Simulation summary

When β-BiI (space group C2/m) is calculated with hybrid DFT (HSE06), the computed smallest valence-to-conduction band gap at the same k-point is 1.235 eV. When it is measured, the band gap is 0.09 eV (ARPES).
When GeSi3 (space group #156) (under biaxial strain of +2% in the (10-10) plane) is calculated with Tersoff (force field) (remark: without LO-TO splitting), the ω_max(Γ) is 505 cm-1. Measurements on Si0.75Ge0.25 (diamond-type random alloy, Fd-3m) find a highest zone-centre phonon of 502 cm⁻¹ (film, 300 K, Raman scattering).
We ran DFT (PBEsol) on In2AlGaS6 (space group #1) (remark: doubtful) and found that its hole effective mass (harmonic mean over directions) is 0.777 m0.
We ran DFT (r2SCAN) on ScHfCu2 (space group P4/mmm) (+1% uniaxial strain along [100]) (remark: without LO-TO splitting) and found that its ω_max(Γ) is 221 cm-1.
We ran DFT (r2SCAN) on cubic cadmium difluoride (ε_[110] = -1.5%, uniaxial) and found that its computed electronic band gap is 3.64 eV. In experiments on unstrained CdF2 (Fm-3m), the band gap is 8.0 eV (approximate).
We ran PET-MAD-S 1.6 (machine-learned potential) on half-Heusler HfPtGe (remark: without LO-TO splitting) and found that its ω_max(Γ) is 190 cm-1.
We ran DFT (PBE) on HfNbC2 (space group #123) and found that its cell parameter a is 3.232 Å, its lattice constant c is 4.547 Å, its density ρ is 10.33 g/cc and its nearest-neighbor distance averaged over all atoms is 2.273 Å.
We ran DFT (PBE) on CoCu2 (space group #12) (using the PtCu2 cell parameters) and found that its nearest-neighbor distance averaged over all atoms is 2.531 Å and its Co-site bond length averaged over the 12 nearest neighbours is 2.651 Å.
We ran PBE+U on SrCa2V2O8 (space group #166) and found that its largest on-site spin moment is 0.000 Bohr magnetons.
We ran rev-vdW-DF2 on Hf2SSe3 (space group P3m1) (-1% biaxial strain in the (0001) plane) and found that its computed electronic band gap is 0.26 eV. Experiment gives unstrained Hf2SSe3 (alloy, P-3m1) a band gap of 1.35 eV (300 K, optical absorption edge).
We ran DFT (PBE) on YGe2SbTe5 (space group #156) (remark: doubtful: it includes the strain energy of another functional's geometry) and found that its E_f is -0.45 eV per atom.
When CsLuCuO3 (space group Imm2) is calculated with DFT (r2SCAN), the computed electronic band gap is 0.00 eV.
We ran PET-OMat-S (machine-learned potential) on Hf6VSiC4 (space group #187) and found that its C44 is 104.9 GPa, its isotropic Poisson ratio (VRH) is 0.232, its polycrystalline longitudinal elastic wave velocity vl is 5.162 km s⁻¹, its transverse elastic wave velocity in the polycrystal is 3.049 km s⁻¹ and its ΘD (elastic) is 409.9 K.
We ran SevenNet-0 (machine-learned potential) on Pd2NiPtGe4 (space group #6) (remark: without LO-TO splitting) and found that its ω_max(Γ) is 216 cm-1.
We ran DFT (PBEsol) on Ag4Cu3In3 (space group #38) and found that its E_f is 0.10 eV per atom.
We ran r2SCAN+rVV10 on Sn2PtS3Se3 (space group Cm) (+1.6% biaxial strain in the (001) plane) and found that its computed smallest valence-to-conduction band gap at the same k-point is 1.367 eV.
We ran AM05 on α-disodium disulfide and found that its hole effective mass (harmonic mean over directions) is 1.043 m0.
When Al2SeS (space group #156) is calculated with PBE+D3(BJ), the bulk modulus is 32 GPa.
We ran DFT (PBEsol) on Hf3Sn3N8 (space group R-3m) (-1% biaxial strain in the (11-20) plane) and found that its cell parameter a is 6.358 Å, its lattice constant c is 15.42 Å, its density ρ is 9.186 g/cc, its nearest-neighbor distance averaged over all atoms is 2.102 Å, its shortest Hf–neighbor distance in the first coordination shell is 2.160 Å and its d_max from Hf to its first coordination shell is 2.172 Å.
We ran WC on pyrite-type HAlO2 (P213 before optimization) (remark: doubtful: it includes the strain energy of another functional's geometry) and found that its ΔE (vs. Pa-3 phase) is 0.08 meV atom⁻¹.
When Sn2CGe (space group #115) is calculated with PET-OMat-S (machine-learned potential), the E_f is 0.60 eV per atom.
We ran r2SCAN+D3(BJ) on GaAs (gallium monoarsenide) (space group #216) (using the GaP cell parameters) and found that its computed smallest valence-to-conduction band gap at the same k-point is 1.998 eV. In experiments on unstrained GaAs (cubic, F-43m), the band gap is 1.42 eV (direct).
When TaPbSe2 (space group #187) (ε_[11-20] = -2%, uniaxial) is calculated with DFT-LDA, the average DOS within approximately ±0.2 eV of the Fermi level is 0.402 states/eV per atom, the mean magnitude of the group velocity on the Fermi surface is 5.097 10⁵ m/s and the uniaxial normal stress (compression negative) is -2.691 GPa.
When Cu12As4S13 (space group #217) (under biaxial strain of +2% in the (001) plane) is calculated with DFT (PBE), the computed electronic band gap is 0.00 eV. When Cu12As4S13 (I-43m) is measured, the band gap is 1.75 eV (nanostructure).
We ran PBE+D3(BJ) on 1T-platinum(IV) selenide (space group #164) (under biaxial strain of -2% in the (0001) plane) and found that its average DOS within approximately ±0.2 eV of the Fermi level is 0.242 states/eV per atom, its strain energy per atom is 9.671 meV atom⁻¹ and its avg. in-plane stress (+ = tension) is -3.927 GPa.
When δ′-niobium(III) nitride (space group #194) is calculated with PET-MAD-S 1.6 (machine-learned potential), the G_Hill is 217.2 GPa, the polycrystalline Young's modulus (Hill) is 516.2 GPa and the ΔE (vs. I41md phase) is 185.3 meV atom⁻¹. Experiment gives NbN (hexagonal epsilon-NbN, P63/mmc) a shear modulus of 200.5 GPa (ceramic, 300 K, ultrasonic interferometry). Experiment gives NbN (ε, hexagonal, P63/mmc) a Young's modulus of 480 GPa.
We ran MS2 on HfTaNbC3 (space group #156) and found that its average DOS within approximately ±0.2 eV of the Fermi level is 0.260 states/eV per atom.
We ran SevenNet-0 (machine-learned potential) on SnSiGe2 (space group P3m1) (P3m1 order with 33% unlike pairs) and found that its V/N is 25.5 Å³ per atom.
We ran DFT (r2SCAN) on B3Al4NAs6 (space group #160) and found that its density ρ is 4.177 g/cc, its nearest-neighbor distance averaged over all atoms is 2.105 Å, its cell parameter a is 3.617 Å, its lattice constant c is 63.58 Å and its average first-shell bond length around the B site is 2.092 Å.
We ran DFT (PBE) on WNiAl3 (space group #107) (under 10 GPa) and found that its average DOS within approximately ±0.2 eV of the Fermi level is 0.609 states/eV per atom.
We ran DFT (PBEsol) on CaSnTi2O6 (space group #25) and found that its hole effective mass (harmonic mean over directions) is 1.184 m0.
When BiSb (bismuth antimonide) (space group #160) is calculated with MACE-MPA-0 (machine-learned potential), the V/N is 34.8 Å³ per atom.